Computed values

With r²SCAN, we obtain for δ-AuSn (remark: without LO-TO splitting) a highest optical phonon frequency at Γ of 156 cm⁻¹.
Calculations on YScInAl in P4mm with r²SCAN yield an electronic density of states near the Fermi level (within about 0.2 eV) of 0.464 states/eV per atom and an average vF of 3.818 10⁵ m/s.
Calculations on Hf2ZrInC in P4/mmm with r²SCAN yield a mass density of 10.32 g/cm3, a mean nearest-neighbor separation of 2.441 Å, a length of lattice vector a of 4.492 Å, a unit-cell parameter c of 4.584 Å and an average distance from the Zr site to its 2 nearest neighbors of 2.292 Å.
Calculations on BaCu4Sb2 in Cmmm with LDA yield an electronic density of states near the Fermi level (within about 0.2 eV) of 0.371 states/eV per atom.
Calculations on MoN2 in Fd-3m with r²SCAN yield a lowest zone-center optical phonon frequency (negative if imaginary) of 52.00 cm⁻¹.
With GGA-PBEsol, we obtain for Pb4SnSTe4 in R-3m an average volume per atom of 31.3 A^3/atom.
With rSCAN, we obtain for ZrSi3Ge4 in R3m (remark: doubtful: the gap is so narrow that the bands may be inverted) a conduction-band effective mass of 0.45 m0.
Calculations on NbIr3 in Pm-3m (+3% uniaxial strain along [110]) with rev-vdW-DF2 yield an average volume per atom of 15.2 A^3/atom. In experiments on unstrained NbIr3 (Pm-3m), the volume is 14.75 Å³/atom (diffraction).
With TM, we obtain for MgBeGe2As4 in I-4 a directional harmonic mean hole mass ⟨1/mh*⟩⁻¹ of 0.206 m0.
With r²SCAN, we obtain for Ga2AlNP2 in Imm2 (2 GPa) a computed VBM–CBM gap of 0.77 eV.
With WC, we obtain for VIr in Pm-3m an electronic density of states near the Fermi level (within about 0.2 eV) of 1.567 states/eV per atom, an average vF of 3.051 10⁵ m/s, a spin polarization around the Fermi energy of 32.23 % and a highest spin moment of any atom of 1.050 μB.
With M08-HX, we obtain for In7AlN4P4 in P3m1 a computed lowest direct band-gap energy E_dir of 1.454 eV.
With HSE, we obtain for YPtAuAg in I-4m2 an elastic stiffness c13 of 108.3 GPa, an elastic stiffness c33 of 193.5 GPa, an elastic stiffness c44 of 60.93 GPa, a νH of 0.355, a longitudinal wave velocity of the polycrystalline aggregate of 3.614 km/s and a vt (polycrystal) of 1.713 km/s.
Calculations on NaPbIrH6 in P3m1 with GGA-PBEsol yield a conduction-band effective mass of 0.63 m0.
With PET-OMat-S (machine-learned potential), we obtain for Ni5Sn in C2/m a modulus of rigidity (Hill average) of 62.49 GPa, a Hill Young's modulus EH of 167.7 GPa, a νH of 0.342, a longitudinal wave velocity of the polycrystalline aggregate of 5.273 km/s, a vt (polycrystal) of 2.585 km/s and a Debye temperature (elastic) of 375.5 K.
Calculations on AuGaTe2 in P3m1 with HSE yield a computed VBM–CBM gap of 0.00 eV.
Calculations on alpha-TiBr3 with LDA yield a net spin moment of 0.25 μ_B/atom.
Calculations on Ta3Cr in Pm-3n with LDA yield a net spin moment of 0.16 μ_B/atom.
With GGA-PBEsol, we obtain for KRbPdO2 in C2/m (remark: without LO-TO splitting) a highest optical phonon frequency at Γ of 523 cm⁻¹.
Calculations on MnFe2Sn3 in Cmmm with r²SCAN yield a net spin moment of 1.27 μ_B/atom.
With HSE, we obtain for La6Al2O in Fm-3m ([110] axis strained uniaxially by +0.75%) (remark: without LO-TO splitting) a highest optical phonon frequency at Γ of 304 cm⁻¹.
With SevenNet-l3i5 (machine-learned potential), we obtain for Be2HF3 in C2 a modulus of rigidity (Hill average) of 17.29 GPa, a Hill Young's modulus EH of 42.92 GPa, a maximum zone-centre phonon frequency ω_max of the modelled cell of 2316 cm⁻¹, a mixing enthalpy with respect to I-42d BeH2 and I-42d BeF2 of 4.285 meV per atom, a νH of 0.241 and a longitudinal wave velocity of the polycrystalline aggregate of 5.514 km/s.
Calculations on Zr2WC2 in R3m with PET-OMat-S (machine-learned potential) (remark: without LO-TO splitting) yield a highest optical phonon frequency at Γ of 594 cm⁻¹.
With GGA-PBEsol, we obtain for Zn6Se5S in P31m a longitudinal wave velocity of the polycrystalline aggregate of 4.499 km/s, a vt (polycrystal) of 2.354 km/s and a Debye temperature (elastic) of 280.3 K.